Calculated properties

Calculations on TiVO₄ in Pc with DFT (r2SCAN) yield a density of states within about 0.4 eV of the Fermi energy of 0.286 states/eV per atom and a maximum local spin moment of 1.014 μB.
Calculations on WVO₄ in Pmma ([100] axis strained uniaxially by -1%) with DFT (PBE) yield a density of states within about 0.4 eV of the Fermi energy of 0.516 states/eV per atom, a spin polarisation in the vicinity of the Fermi level of 29.38 %, a maximum local spin moment of 1.390 μB, an energy relative to the unstrained structure of 0.214 meV atom⁻¹ and a σ_uniaxial (tensile > 0) of -0.339 GPa.
With DFT (r2SCAN), we obtain for PtSTe in Cm a density of states within about 0.4 eV of the Fermi energy of 0.252 states/eV per atom.
Calculations on Ti₂TaCo₃ in Cm ([001] axis strained uniaxially by -0.8%) with DFT (PBEsol) yield a density of states within about 0.4 eV of the Fermi energy of 0.991 states/eV per atom, an energy relative to the unstrained structure of 0.282 meV atom⁻¹ and a σ_uniaxial (tensile > 0) of -0.815 GPa.
With DFT (PBEsol), we obtain for MoCo₂ in P6₃/mmc a density of states within about 0.4 eV of the Fermi energy of 1.537 states/eV per atom, a Hill-averaged shear modulus GH of 137.0 GPa, a VRH-averaged elastic modulus E of 356.6 GPa, an elastic constant C11 of 516.8 GPa, an elastic constant C12 of 200.8 GPa and an elastic constant C13 of 181.2 GPa.
Calculations on CsCl-type LiAu with AM05 yield a density of states within about 0.4 eV of the Fermi energy of 0.235 states/eV per atom.
Calculations on HfZr2TiN4 in Imma (Imma order with 62% unlike pairs) with DFT (PBE) yield a density of states within about 0.4 eV of the Fermi energy of 0.386 states/eV per atom and a ΔE relative to the Cmmm configuration of -6.506 meV atom⁻¹.
Calculations on PtInSn in P4/mmm with DFT (PBEsol) yield a density of states within about 0.4 eV of the Fermi energy of 0.338 states/eV per atom and a ΔE relative to the Pmmn configuration of 7.639 meV atom⁻¹.
With DFT (r2SCAN), we obtain for La₃Ti₂AlO₉ in P4/mmm a density of states within about 0.4 eV of the Fermi energy of 0.321 states/eV per atom.
With DFT (PBEsol), we obtain for Hf2VN3 in Immm (spins alternating (110) planes) a density of states within about 0.4 eV of the Fermi energy of 0.487 states/eV per atom, a maximum local spin moment of 0.741 μB and an energy difference E − EFM (reference initialized as FM) of 9.88 meV per V atom.
With DFT (PBEsol), we obtain for Mn₂ZnHgSb₄ in P-3m1 (remark: not the ground state) a density of states within about 0.4 eV of the Fermi energy of 0.595 states/eV per atom, a spin polarisation in the vicinity of the Fermi level of -48.58 % and a maximum local spin moment of 2.643 μB.
With DFT (PBEsol), we obtain for CoNi3Si8 in Cmmm (+3% uniaxial strain along [010]) a density of states within about 0.4 eV of the Fermi energy of 0.212 states/eV per atom, an energy relative to the unstrained structure of 4.619 meV atom⁻¹ and a σ_uniaxial (tensile > 0) of 3.381 GPa.
With DFT (PBEsol), we obtain for CuIn₅O₈ in F-43m (+1.5% strain along [001], no Poisson relaxation) a density of states within about 0.4 eV of the Fermi energy of 0.220 states/eV per atom.
Calculations on MnZnPI in Cm (+2.25% biaxial strain in the (010) plane) with DFT (PBEsol) yield a density of states within about 0.4 eV of the Fermi energy of 0.194 states/eV per atom and a maximum local spin moment of 4.003 μB.
In the lab, unstrained LuMn6Sn6 (P6/mmm) shows an ordered moment of 2.15 μB (for Mn, 2 K, neutron diffraction). With WC, we obtain for kagome LuMn₆Sn₆ ((0001) in-plane biaxial strain of +1%) a density of states within about 0.4 eV of the Fermi energy of 0.618 states/eV per atom, a spin polarisation in the vicinity of the Fermi level of -16.40 % and a maximum local spin moment of 2.372 μB.
With LDA (VWN), we obtain for ordered ReS₀.₂₅Te₁.₇₅ in P3m1 a density of states within about 0.4 eV of the Fermi energy of 0.865 states/eV per atom and a maximum local spin moment of 0.000 μB.
With DFT (PBE), we obtain for La₄Rh₃ in I-43d ((110) in-plane biaxial strain of +0.5%) a density of states within about 0.4 eV of the Fermi energy of 0.584 states/eV per atom, an energy relative to the unstrained structure of 0.258 meV atom⁻¹ and a mean in-plane stress σ∥ (positive = tensile) of 0.377 GPa.
Calculations on hP12-WB2 in P63/mmc (at 8 GPa) with DFT (PBEsol) yield a density of states within about 0.4 eV of the Fermi energy of 0.263 states/eV per atom.
With DFT (PBEsol), we obtain for ordered Ta₀.₂₅Nb₀.₇₅Co₂ in R3m ([0001] axis strained uniaxially by +1.6%) a density of states within about 0.4 eV of the Fermi energy of 1.550 states/eV per atom, a spin polarisation in the vicinity of the Fermi level of -9.34 % and a maximum local spin moment of 0.425 μB.
With PBE+D3(BJ), we obtain for SnMoSe₄ in P2₁/m (+4.5% shear, axes [010] and [100]) a density of states within about 0.4 eV of the Fermi energy of 0.356 states/eV per atom, an energy relative to the unstrained structure of 5.912 meV atom⁻¹ and a shear component of the stress tensor of 1.810 GPa.
With DFT (r2SCAN), we obtain for WMn in P4/mmm a density of states within about 0.4 eV of the Fermi energy of 1.030 states/eV per atom and a maximum local spin moment of 1.375 μB.
With RPBE, we obtain for In₆Al₂N₇Sb in Cm (remark: doubtful) a density of states within about 0.4 eV of the Fermi energy of 0.095 states/eV per atom.
Calculations on ThCoGa₄ in Cmcm with AM05 yield a density of states within about 0.4 eV of the Fermi energy of 0.412 states/eV per atom.
With DFT (PBE), we obtain for Ruddlesden-Popper Sr₃Fe₂O₆ ((110) in-plane biaxial strain of +1.2%) (remark: doubtful) a density of states within about 0.4 eV of the Fermi energy of 0.332 states/eV per atom and a spin polarisation in the vicinity of the Fermi level of -58.65 %.
Calculations on Au3PdCu4Sn4 in Amm2 (-1.5% uniaxial strain along [100]) with DFT (PBE) yield a density of states within about 0.4 eV of the Fermi energy of 0.321 states/eV per atom and a σ_uniaxial (tensile > 0) of -1.835 GPa.
With DFT (r2SCAN), we obtain for LiFe₂ZnAs₂ in Pmma a density of states within about 0.4 eV of the Fermi energy of 0.529 states/eV per atom.
With rSCAN, we obtain for TaWMo₂S₈ in Pmm2 ([001] axis strained uniaxially by +1.6%) a density of states within about 0.4 eV of the Fermi energy of 0.217 states/eV per atom.
With rev-vdW-DF2, we obtain for TaTi₂C₂Si in P3m1 a density of states within about 0.4 eV of the Fermi energy of 0.333 states/eV per atom.
With DFT (r2SCAN), we obtain for TiTaNb2Ir8 in R3m (on the lattice of TiTaNb2Co8) a density of states within about 0.4 eV of the Fermi energy of 0.822 states/eV per atom.
With DFT (r2SCAN), we obtain for W₂Fe₄ZnSn in R-3m (moments aligned ferromagnetically) a density of states within about 0.4 eV of the Fermi energy of 0.802 states/eV per atom, a spin polarisation in the vicinity of the Fermi level of -43.82 % and a maximum local spin moment of 2.143 μB.
Calculations on PdNi₇Ge₄Si₄ in Pm with DFT (PBE) yield a density of states within about 0.4 eV of the Fermi energy of 0.315 states/eV per atom.
Calculations on ZrTa₂C₃ in P2₁/m with r2SCAN+rVV10 yield a density of states within about 0.4 eV of the Fermi energy of 0.273 states/eV per atom.